First-principles data

When the Ta-Zn-Ni compound TaZnNi (#194) is calculated with SCAN+rVV10, the electronic DOS in a window of about ±0.2 eV centered on the Fermi energy is 0.506 states/eV per atom.
When the Ta-Ni-Ag compound TaNi2Ag (#123) (on the lattice of VNi2Ag) is calculated with r²SCAN+rVV10, the electronic DOS in a window of about ±0.2 eV centered on the Fermi energy is 0.643 states/eV per atom.
We ran SevenNet-0 (machine-learned potential) on BaZn2GeAl (#107) (remark: doubtful: it relaxed to a cell whose proportions differ from the given one's by over 8%) and found that its elastic stiffness coefficient c44 is 13.69 GPa, its ν (Hill average) is 0.362, its longitudinal wave speed c_L in a polycrystal is 3.343 km/s, its transverse sound velocity v_t of the polycrystalline aggregate is 1.553 km/s and its Debye temperature from elastic constants is 183.8 K.
We ran r2SCAN meta-GGA on NaPS3 (Immm) and found that its atomic volume is 24.8 Å³ per atom.
We ran MS2 on hafnium molybdenum silicide (HfMoSi) (#189) and found that its enthalpy of formation is -0.57 eV/atom.
When Rb3PSe4 (#217) is calculated with PET-OMAD-S (machine-learned potential), the elastic stiffness coefficient c11 is 30.01 GPa, the elastic stiffness coefficient c12 is 5.48 GPa and the elastic stiffness coefficient c44 is -4.38 GPa.
We ran MACE-MPA-0 (machine-learned potential) on W4V2CN (P-3m1) and found that its enthalpy of formation is 0.06 eV/atom.
When gallium nitride (GaN) (+4.5% shear strain between [0001] and [1-100]) is calculated with DFT (PBEsol) (remark: without LO-TO splitting), the highest optical phonon frequency at Γ is 677 cm-1. Experiment gives unstrained GaN (P63mc) a highest zone-centre phonon of 692 cm⁻¹ (300 K, inelastic x-ray scattering).